DFT results

Compound  Symmetry  Case  Method  Remark  Result  experiment
tetra-auricupride (AuCu)  -  -  LDA  -  average DOS within approximately ±0.2 eV of the Fermi level 0.279 states/eV per atom; Fermi-surface average of v_F 9.596 10⁵ m/s  -
Ta2W3Ti2  R-3m, no. 166  -  r2SCAN  -  atomic volume 16.5 Å^3/atom  -
Zr2PtPd3Si4  P-4m2, no. 115  -  PBEsol  -  lowest zone-centre optic mode frequency (negative when imaginary) 71.23 cm⁻¹  -
MnAgTl2Te4  I-42m, no. 121  -  PBEsol  -  average DOS within approximately ±0.2 eV of the Fermi level 0.375 states/eV per atom; spin polarization near the Fermi level -51.61 %; Hill shear modulus 8.85 GPa; isotropic Young's modulus in the Voigt–Reuss–Hill (VRH) scheme 24.50 GPa; elastic modulus C11 46.29 GPa; elastic modulus C12 31.75 GPa  -
La2FeTiSe6  Fm-3m, no. 225  -  PBEsol  doubtful  magnetic moment 0.21 μB/atom  -
Mg5TeSe4  Immm, no. 71  -  PBEsol  -  lowest zone-centre optic mode frequency (negative when imaginary) 58.89 cm⁻¹  -
CsCaSbCl6  P312, no. 149  -  MGGAC  -  CBM effective mass 1.51 m_e  -
MgTl2SiTeSe3  Cm, no. 8  -  PBEsol  -  reciprocal of the direction-averaged inverse hole effective mass 0.398 m_e; median energy of optical excitations 3.816 eV  -
gamma-MoC  P-6m2  -  GW (G₀W₀@PBE)  -  calculated band gap 0.00 eV  MoC (phase not stated): band gap = 0 eV (a metal, no gap)
SrGeF  R-3m, no. 166  +4.5% shear strain between [1-100] and [11-20]  r2SCAN  -  reciprocal of the direction-averaged inverse hole effective mass 0.771 m_e; E_strain 4.943 meV per atom; shear stress 1.686 GPa  -
Ta4Mn  I4/m, no. 87  -  MACE-MPA-0 (machine-learned potential)  -  lowest zone-centre optic mode frequency (negative when imaginary) 102.1 cm⁻¹  -
NaTaI6  C2/m, no. 12  +2% biaxial strain in the (010) plane, other dimensions held  r²SCANh  -  calculated smallest valence-to-conduction band gap at the same k-point 1.885 eV  -
Rh4CuAl3  R-3m, no. 166  -0.5% uniaxial strain along [1-100]  r2SCAN  -  atomic volume 13.0 Å^3/atom  -
V2MoAl  P42/mmc, no. 131  -  PBEsol  -  atomic volume 14.0 Å^3/atom  -
Sc2GeS4  Fd-3m, no. 227  on the lattice of Sc2GeSe4  PBEsol  -  Poisson's ratio from the Hill-averaged bulk and shear moduli 0.361; longitudinal wave speed c_L in a polycrystal 4.373 km/s; transverse elastic wave velocity in the polycrystal 2.038 km/s; θ_D^el 233.5 K  -
RbAs4N3O6  P6/mmm, no. 191  on the lattice of KAs4N3O6  rev-vdW-DF2  -  E_onset (α = 10 μm⁻¹) 3.749 eV; reflectivity R(λ = 589 nm) 13.36 %; refractive index n (λ = 589 nm) 2.152; extinction coefficient at 589 nm 0.000; refractive index n (λ = 193 nm) 1.917; extinction coefficient at 193 nm 1.523  -
BiSbS4  P1, no. 1  -  evGW@r²SCAN  doubtful: the step to a band edge, which was taken from another method's bands, may not hold here  calculated band gap 1.41 eV  -
SbTe  Fm-3m  -  AM05  -  calculated band gap 0.00 eV  -
Sr4PdAg3  R-3m, no. 166  -  optB86b-vdW  -  average DOS within approximately ±0.2 eV of the Fermi level 0.705 states/eV per atom  -
Nb3Cr  P4/mmm  -  PBEsol  without LO-TO splitting  top zone-centre optical mode 274 cm⁻¹  -
MgS  P3m1, no. 156  -  r2SCAN  -  atomic volume 22.7 Å^3/atom  MgS (Fm-3m): volume = 17.61 Å³/atom (diffraction)
AgBC4N4  P-43m  +1.6% uniaxial strain along [001], other dimensions held  DD-r²SCANH  doubtful: the step to a band edge, which was taken from another method's bands, may not hold here  calculated smallest valence-to-conduction band gap at the same k-point 8.790 eV  -
RbK5As2  P3m1, no. 156  -  PBEsol  -  Hill shear modulus 6.53 GPa; isotropic Young's modulus in the Voigt–Reuss–Hill (VRH) scheme 16.93 GPa; elastic modulus C11 24.22 GPa; elastic modulus C12 12.82 GPa; elastic modulus C13 5.13 GPa; elastic modulus C33 30.28 GPa  -
Au8AgPb2  C2/m, no. 12  -  PBEsol  -  average DOS within approximately ±0.4 eV of the Fermi level 0.327 states/eV per atom  -